First-principles data

PBE+D3(BJ) run on ReMo3S4Se4 [Pm] finished: crystal density = 6.919 g cm⁻³, average distance from each atom to its closest neighbor = 2.440 Å, a-axis length = 5.547 Å, cell parameter along the b axis = 3.193 Å, c-axis length = 12.44 Å, angle between the a and c axes of the conventional cell = 90.66 °
r²SCAN run on rutile-type calcium dibromide finished: crystal density = 3.274 g cm⁻³, average distance from each atom to its closest neighbor = 2.900 Å, a-axis length = 6.814 Å, c-axis length = 4.367 Å, mean bond length between the Br site and its 3 nearest neighbours = 2.903 Å [expt.: CaBr2 (Pnnm): density = 3.353 g/cm³ (given as specific gravity)]
PBE run on tungstia (WO3) [R-3c] finished: crystal density = 6.851 g cm⁻³, average distance from each atom to its closest neighbor = 1.917 Å, a-axis length = 5.413 Å, c-axis length = 13.29 Å, mean bond length between the W site and its 6 nearest neighbours = 1.917 Å [expt.: WO3 (monoclinic, P21/c): density = 7.2 g/cm³]
PBE run on NiCoPtSi6 [I4mm] finished: crystal density = 6.315 g cm⁻³, average distance from each atom to its closest neighbor = 2.352 Å, a-axis length = 3.851 Å, c-axis length = 17.07 Å, mean bond length between the Pt site and its 8 nearest neighbours = 2.501 Å
PBE run on ordered Sr0.75Ca0.25F2 [Pm-3m] finished: crystal density = 3.929 g cm⁻³, average distance from each atom to its closest neighbor = 2.460 Å, a-axis length = 5.772 Å, mean bond length between the Ca site and its 8 nearest neighbours = 2.440 Å
r²SCAN run on Al2PbB2O7 [R32] finished: crystal density = 3.858 g cm⁻³, average distance from each atom to its closest neighbor = 1.551 Å, a-axis length = 4.933 Å, c-axis length = 24.19 Å, mean bond length between the Pb site and its 6 nearest neighbours = 2.591 Å
PBE run on hafnium oxysulfide (HfOS) [P2_13] finished: crystal density = 8.146 g cm⁻³, average distance from each atom to its closest neighbor = 2.244 Å, a-axis length = 5.695 Å, mean bond length between the Hf site and its 3 nearest neighbours = 2.080 Å [expt.: a = 5.682 Å (single crystal, X-ray diffraction)]
rev-vdW-DF2 run on CuGeO2 [P4/nmm] finished: crystal density = 5.202 g cm⁻³, average distance from each atom to its closest neighbor = 1.968 Å, a-axis length = 3.742 Å, c-axis length = 7.669 Å, mean bond length between the Cu site and its 4 nearest neighbours = 1.914 Å
PBEsol run on Sn3Sb2 [Pn-3m], -1% biaxial strain in the (001) plane finished: crystal density = 5.681 g cm⁻³, average distance from each atom to its closest neighbor = 3.054 Å, shortest Sb nearest-neighbour distance = 3.054 Å, distance from antimony to the furthest atom in its first coordination sphere = 3.054 Å, lattice strain Δd/d0 of the (001) planes = 1.752 %
PBE run on ZrCd [P4/nmm] finished: crystal density = 7.610 g cm⁻³, average distance from each atom to its closest neighbor = 3.116 Å, a-axis length = 3.116 Å, c-axis length = 9.151 Å, mean bond length between the Zr site and its 12 nearest neighbours = 3.161 Å [expt.: a = 3.124, c = 8.75 Å (B11)]
rVV10 run on amakinite (H2FeO2) finished: crystal density = 3.579 g cm⁻³, average distance from each atom to its closest neighbor = 1.213 Å, a-axis length = 3.240 Å, c-axis length = 4.586 Å, mean bond length between the Fe site and its 6 nearest neighbours = 2.153 Å [expt.: density = 3.4 g/cm³ (hexagonal, 298 K), a = 3.25 Å (CdI2 type (C6))]
r²SCAN run on cubic perovskite potassium lead tribromide [Pm-3m] finished: crystal density = 3.891 g cm⁻³, average distance from each atom to its closest neighbor = 3.205 Å, a-axis length = 5.920 Å, mean bond length between the Br site and its 2 nearest neighbours = 2.960 Å
PBEsol run on Ba3Pb3P4S16 [C2/m] finished: crystal density = 4.460 g cm⁻³, average distance from each atom to its closest neighbor = 2.270 Å, a-axis length = 19.93 Å, cell parameter along the b axis = 6.763 Å, c-axis length = 10.99 Å, angle between the a and c axes of the conventional cell = 122.9 °
PBEsol run on ReWO6 [Fm-3m] finished: crystal density = 7.125 g cm⁻³, average distance from each atom to its closest neighbor = 1.884 Å, a-axis length = 7.574 Å, shortest interatomic distance involving W = 1.906 Å
PBE run on MoCr2Ge6 [C222] finished: crystal density = 8.069 g cm⁻³, average distance from each atom to its closest neighbor = 2.591 Å, a-axis length = 4.764 Å, cell parameter along the b axis = 8.219 Å, c-axis length = 6.682 Å, mean bond length between the Ge site and its 10 nearest neighbours = 2.694 Å
PBE+D3(BJ) run on ordered GaTe0.25Se0.5S0.25 [P3m1] finished: crystal density = 4.970 g cm⁻³, average distance from each atom to its closest neighbor = 2.465 Å, a-axis length = 3.811 Å, c-axis length = 31.69 Å, mean bond length between the Ga site and its 4 nearest neighbours = 2.485 Å
PBEsol run on SnCuPd2 [Pmm2] finished: crystal density = 10.83 g cm⁻³, average distance from each atom to its closest neighbor = 2.711 Å, a-axis length = 4.457 Å, cell parameter along the b axis = 5.594 Å, c-axis length = 4.858 Å, mean bond length between the Pd site and its 12 nearest neighbours = 2.782 Å [expt.: SnCuPd2 (cabriite, Pmmm): density = 11.1 g/cm³]
PBEsol run on ordered Cd0.5Hg0.5Se [P-4m2] finished: crystal density = 6.830 g cm⁻³, average distance from each atom to its closest neighbor = 2.644 Å, a-axis length = 4.331 Å, c-axis length = 6.106 Å, mean bond length between the Hg site and its 4 nearest neighbours = 2.659 Å
PBE+D3(BJ) run on BiSbTe2 [P3m1] finished: crystal density = 7.509 g cm⁻³, average distance from each atom to its closest neighbor = 3.058 Å, a-axis length = 4.362 Å, c-axis length = 23.59 Å, average distance from the Sb site to its first coordination shell = 3.073 Å
PBE run on scandium orthotantalate (ScTaO4) [Cmc2_1] finished: crystal density = 6.127 g cm⁻³, average distance from each atom to its closest neighbor = 1.970 Å, a-axis length = 3.751 Å, cell parameter along the b axis = 15.92 Å, c-axis length = 5.265 Å, mean bond length between the Sc site and its 9 nearest neighbours = 2.511 Å
PBE run on GaAg2LuO4 [C2/m] finished: crystal density = 7.688 g cm⁻³, average distance from each atom to its closest neighbor = 2.077 Å, a-axis length = 12.63 Å, cell parameter along the b axis = 3.249 Å, c-axis length = 5.577 Å, angle between the a and c axes of the conventional cell = 98.13 °
PBE run on ditantalum pentoxide (Ta2O5) [Cmmm] finished: crystal density = 7.434 g cm⁻³, average distance from each atom to its closest neighbor = 1.947 Å, a-axis length = 3.866 Å, cell parameter along the b axis = 13.14 Å, c-axis length = 3.886 Å, shortest interatomic distance involving Ta = 1.912 Å [expt.: Ta2O5 (phase not stated): density = 8.2 g/cm³ (given as specific gravity)]
PBEsol run on InGe [F-43m] finished: crystal density = 5.439 g cm⁻³, average distance from each atom to its closest neighbor = 2.649 Å, a-axis length = 6.117 Å, mean bond length between the In site and its 4 nearest neighbours = 2.649 Å
PBE run on NbKH3 [Pm-3m] finished: crystal density = 3.558 g cm⁻³, average distance from each atom to its closest neighbor = 2.154 Å, a-axis length = 3.979 Å, mean bond length between the Nb site and its 6 nearest neighbours = 1.990 Å
rev-vdW-DF2 run on Ga3B3N4As2 [P-6m2] finished: crystal density = 3.854 g cm⁻³, average distance from each atom to its closest neighbor = 1.915 Å, a-axis length = 3.317 Å, c-axis length = 20.23 Å, mean bond length between the As site and its 3 nearest neighbours = 1.915 Å
PBEsol run on CsAgGe2Cl6 [P4/mmm] finished: crystal density = 3.687 g cm⁻³, average distance from each atom to its closest neighbor = 2.739 Å, a-axis length = 5.122 Å, c-axis length = 10.28 Å, mean bond length between the Ag site and its 12 nearest neighbours = 3.496 Å
PBEsol run on lithium metatantalate (LiTaO3) [Cmcm] finished: crystal density = 5.606 g cm⁻³, average distance from each atom to its closest neighbor = 1.903 Å, a-axis length = 6.590 Å, cell parameter along the b axis = 7.525 Å, c-axis length = 5.636 Å, shortest interatomic distance involving Ta = 1.795 Å [expt.: LiTaO3 (3m, R3c): density = 7.45 g/cm³ (single crystal)]
PBEsol run on wurtzite aluminium nitride finished: crystal density = 3.249 g cm⁻³, average distance from each atom to its closest neighbor = 1.892 Å, a-axis length = 3.114 Å, c-axis length = 4.988 Å, mean bond length between the Al site and its 4 nearest neighbours = 1.895 Å [expt.: density = 3.26 g/cm³ (wurtzite, 300 K), a = 3.112, c = 4.98 Å]
PBEsol run on CaAl2ZrO6 [R32] finished: crystal density = 4.758 g cm⁻³, average distance from each atom to its closest neighbor = 1.933 Å, a-axis length = 5.210 Å, c-axis length = 12.53 Å, mean bond length between the Ca site and its 3 nearest neighbours = 2.226 Å
PBE run on Pd2CuMn [Pmmm] (remark: not the ground state) finished: crystal density = 9.590 g cm⁻³, average distance from each atom to its closest neighbor = 2.660 Å, a-axis length = 2.940 Å, cell parameter along the b axis = 3.397 Å, c-axis length = 5.745 Å, mean bond length between the Cu site and its 12 nearest neighbours = 2.738 Å
PBEsol run on LiInO [P4/mmm] finished: crystal density = 5.758 g cm⁻³, average distance from each atom to its closest neighbor = 2.150 Å, a-axis length = 2.984 Å, c-axis length = 4.462 Å, mean bond length between the Li site and its 4 nearest neighbours = 2.110 Å
PBEsol run on zinc metatitanate (ZnTiO3) [R-3c] finished: crystal density = 5.264 g cm⁻³, average distance from each atom to its closest neighbor = 1.933 Å, a-axis length = 5.115 Å, c-axis length = 13.47 Å, mean bond length between the Zn site and its 3 nearest neighbours = 1.926 Å [expt.: ZnTiO3 (R-3): density = 5.12 g/cm³ (298 K)]